At the DFT-PBEsol level, Mn2SnSe4 (space group P2/m) (remark: doubtful: it relaxed to a cell whose proportions differ from the given one's by over 8%; without LO-TO splitting) shows a highest zone-center phonon frequency of 224 cm⁻¹.
At the DFT (LDA) level, K2Na2HfTe4 (space group C222) shows a volume of 37.2 Å³ per atom.
At the HSE12s level, Hf2SiN (space group P63/mmc) shows a density of states within about 0.2 eV of the Fermi level of 0.292 states/eV per atom.
At the PET-OMAD-S (machine-learned potential) level, SrCaAuCu (space group Amm2) shows a formation energy of -0.41 eV per atom.
At the PET-MAD-S 1.6 (machine-learned potential) level, PdGa2 (space group I4/mcm) shows a volume of 16.1 Å³ per atom.
At the DFT-PBEsol level, BaAgCl6 (space group R-3m) shows a density of states within about 0.2 eV of the Fermi level of 0.334 states/eV per atom, a shear modulus (Hill average) of 8.53 GPa, a Young's modulus (Hill average) of 23.30 GPa, an elastic constant C11 of 35.41 GPa, an elastic constant C12 of 16.78 GPa and an elastic constant C13 of 26.49 GPa.
Experimentally, unstrained GeO2 (P42/mnm) has a static permittivity of 14.5 (single crystal, in the basal plane, infrared reflectance). According to DFT-PBEsol, GeO2 (space group Ima2) (-1% uniaxial strain along [100]) has a static dielectric constant of 4.4.
According to SCAN0, MgP4O8 (space group P-1) has a calculated smallest direct gap of 2.835 eV.
In the lab, unstrained BeO (P63mc) shows a band gap of 10.6 eV. According to DFT-HSE06, BeO (space group P42/mnm) (+1% axial strain along [001] at fixed cross-section) has a calculated smallest direct gap of 9.040 eV.
At the DFT (LDA) level, W4MoC4 (space group I4/m) (at the lattice parameters of Ta4MoC4) shows a density of states within about 0.2 eV of the Fermi level of 0.484 states/eV per atom.
At the DD-r²SCANH level, CaCd2Al2Se6 (space group P1) (on the lattice of CaMg2Al2Se6) shows a calculated smallest direct gap of 3.352 eV.
According to DFT-PBEsol, Mg2CdHgS2Se2 (space group Pmm2) has a lowest optical phonon at the zone centre (negative if imaginary) of 30.19 cm⁻¹.
According to PET-OMat-S (machine-learned potential), CuHg2BS4 (space group I-4) (+1.5% uniaxial strain along [100], other dimensions held) (remark: without LO-TO splitting) has a highest zone-center phonon frequency of 573 cm⁻¹.
At the DFT-r2SCAN level, BeZnTe2 (space group P3m1) (-1.5% equibiaxial strain in (0001)) shows an energy relative to the unstrained cell of 4.760 meV/atom and a mean in-plane stress, positive in tension of -1.978 GPa.
According to DD-r²SCANH, HF (space group Cmc21) (at 1 GPa) has a calculated smallest direct gap of 15.27 eV.
As measured, GaS (P63/mmc) has a volume of 21.57 Å³/atom (diffraction). According to PBEsol+D3(BJ), GaS (space group R-3m) has a volume of 20.6 Å³ per atom.
According to MACE-MPA-0 (machine-learned potential), In5P4Sb (space group Imm2) (-3.6% equibiaxial strain in (100)) has an energy relative to the unstrained cell of 24.34 meV/atom and a mean in-plane stress, positive in tension of -3.876 GPa.
According to DFT-HSE06, Hg2Mg2S3Se (space group Pmm2) (at the lattice parameters of Cd2Mg2S3Se) has a mean distance to the nearest neighbour of 2.493 Å and a mean distance from the Hg site to its 4 nearest neighbours of 2.580 Å.
At the GAM level, CsTaF3 (space group Pm-3m) shows a volume of 17.8 Å³ per atom.
According to DFT-r2SCAN, SrMg2InSn (space group I4mm) (sheared by +3.6% between the [110] and [001] axes) has a mean distance to the nearest neighbour of 3.003 Å, a shortest distance from Mg to its first shell of neighbours of 2.898 Å and a longest distance from Mg to its first shell of neighbours of 2.948 Å.
According to DFT-HSE06, Cd3ZnTe4 (space group Amm2) (+3% axial strain along [100] at fixed cross-section) has a mean distance to the nearest neighbour of 2.779 Å, a shortest distance from Te to its first shell of neighbours of 2.705 Å and a longest distance from Te to its first shell of neighbours of 2.872 Å.
At the DFT-r2SCAN level, Sc6N3S2O (space group C2/m) (remark: without LO-TO splitting) shows a highest zone-center phonon frequency of 505 cm⁻¹.
At the r²SCAN+D3(BJ) level, HfTiSe4 (space group P2/m) (at 4 GPa) shows a density of states within about 0.2 eV of the Fermi level of 0.157 states/eV per atom.
According to DFT-r2SCAN, LaY4LiS8 (space group I-4) has a volume of 21.1 Å³ per atom.
At the DFT-PBEsol level, Pt2NiAl (space group P4/mmm) shows an elastic Debye temperature of 365.8 K.
According to GLLB-SC, CdZn3S2Se2 (space group Amm2) has a hole mass (harmonic mean over directions) of 0.384 m_e.
According to DFT-HSE06, CsAuH2 (space group R-3m) has a calculated smallest direct gap of 4.356 eV.
According to AM05, Sc3MgAg2 (space group P4/mmm) has a formation energy of -0.20 eV per atom.
According to HSE12s, SrPbNb2O8 (space group C2/m) has a lowest optical phonon at the zone centre (negative if imaginary) of 75.73 cm⁻¹.
According to rVV10, AuBr3 (space group P-1) (at 4.5 GPa) has a calculated band gap of 0.29 eV.
According to PBEsol+SOC, LiFeF6 (space group R-3) has a net magnetic moment of 0.37 μB per atom.
According to DFT-PBEsol, TaNb2 (space group Cmcm) (remark: without LO-TO splitting) has a highest zone-center phonon frequency of 204 cm⁻¹.